{"compound": "W2CuAl5", "space_group": "P-4m2, no. 115", "method": "r2SCAN", "E_f [eV/atom]": -0.20}
{"compound": "Bi2FeGaO6", "space_group": "P1", "method": "r2SCAN+U", "E_f [eV/atom]": -1.64}
{"compound": "CuGaGe2P4", "space_group": "Pmm2, no. 25", "method": "r2SCAN+rVV10", "E_f [eV/atom]": -0.20}
{"compound": "Ba3SnS", "space_group": "Cmcm, no. 63", "method": "r2SCAN+rVV10", "E_f [eV/atom]": -1.34}
{"compound": "Au3SbS3", "space_group": "R3c, no. 161", "method": "r2SCAN", "E_f [eV/atom]": -0.18}
{"compound": "InGe2Se", "space_group": "P-3m1", "method": "HSE06+D3", "E_f [eV/atom]": -0.29}
{"compound": "Cs2NaFeF6", "space_group": "Fm-3m, no. 225", "method": "r2SCAN", "E_f [eV/atom]": -2.94}
{"compound": "Li2AgCu3O6", "space_group": "C2/m, no. 12", "method": "r2SCAN+U", "E_f [eV/atom]": -0.98}
{"compound": "PbBe15O16", "space_group": "P3, no. 143", "method": "r2SCAN", "E_f [eV/atom]": -2.78}
{"compound": "BeGa2GeN4", "space_group": "Pc, no. 7", "method": "r2SCAN+rVV10", "E_f [eV/atom]": -0.76}
{"compound": "Ba10PtV6O24", "space_group": "P-3, no. 147", "method": "r2SCAN+U", "E_f [eV/atom]": -2.95}
{"compound": "Ra2SiO4", "space_group": "P-3m1, no. 164", "method": "r2SCAN", "E_f [eV/atom]": -3.07}
{"compound": "Ti3Re", "space_group": "Fm-3m, no. 225", "method": "r2SCAN", "E_f [eV/atom]": -0.23}
{"compound": "BaSeO3", "space_group": "R3c, no. 161", "method": "r2SCAN", "E_f [eV/atom]": -1.99, "lab value": "BaSeO3 (P21/m): formation enthalpy -1041 kJ/mol"}
{"compound": "Cs2CuTaSe4", "space_group": "Fddd", "method": "r2SCAN", "E_f [eV/atom]": -1.17}
{"compound": "Al4Ge2SiBS4", "space_group": "P3m1, no. 156", "method": "r2SCAN", "E_f [eV/atom]": -0.63}
{"compound": "Ni2AlB2", "space_group": "Cmmm", "method": "r2SCAN", "E_f [eV/atom]": -0.23}
{"compound": "PtSnTe", "space_group": "Pca21", "method": "HSE06", "E_f [eV/atom]": -0.64}
{"compound": "MgCd2Sb2", "space_group": "P-3m1, no. 164", "method": "r2SCAN", "E_f [eV/atom]": -0.20}
{"compound": "Ca2Ta2O6F", "space_group": "Fd-3m, no. 227", "method": "r2SCAN", "E_f [eV/atom]": -3.31}
{"compound": "ZnSeS", "space_group": "P213, no. 198", "method": "r2SCAN", "E_f [eV/atom]": -0.46}
{"compound": "Y2BiThO4", "space_group": "P4/mmm, no. 123", "method": "r2SCAN", "E_f [eV/atom]": -3.40}
{"compound": "Pd2Ga2O7", "space_group": "P2/m, no. 10", "method": "r2SCAN", "E_f [eV/atom]": -1.18}
{"compound": "Ag3SiTe3", "space_group": "R-3, no. 148", "method": "r2SCAN+rVV10", "E_f [eV/atom]": -0.02}
{"compound": "YAlSeS2", "space_group": "Pnma, no. 62", "method": "r2SCAN+rVV10", "E_f [eV/atom]": -1.71}
{"compound": "NaCa4AlAs4", "space_group": "Cm, no. 8", "method": "HSE06", "E_f [eV/atom]": -1.02}
{"compound": "FeV2O6", "space_group": "C2/c, no. 15", "method": "r2SCAN+U", "E_f [eV/atom]": -2.18, "lab value": "FeV2O6 (phase not stated): formation enthalpy -1899 kJ/mol, or -2.187 eV/atom (298 K)"}
{"compound": "Ni2MnS3", "space_group": "P63/mmc, no. 194", "method": "r2SCAN", "E_f [eV/atom]": -0.69}
{"compound": "Ti3SnO8", "space_group": "P-4m2, no. 115", "method": "r2SCAN+U", "E_f [eV/atom]": -2.93}
{"compound": "YScSe3", "space_group": "Pnma, no. 62", "method": "r2SCAN", "E_f [eV/atom]": -2.06}
{"compound": "Cu2MoO4", "space_group": "Ibam, no. 72", "method": "r2SCAN+U", "E_f [eV/atom]": -1.26}
{"compound": "Na3Li3Lu4O9", "space_group": "Cm", "method": "HSE06", "E_f [eV/atom]": -2.71}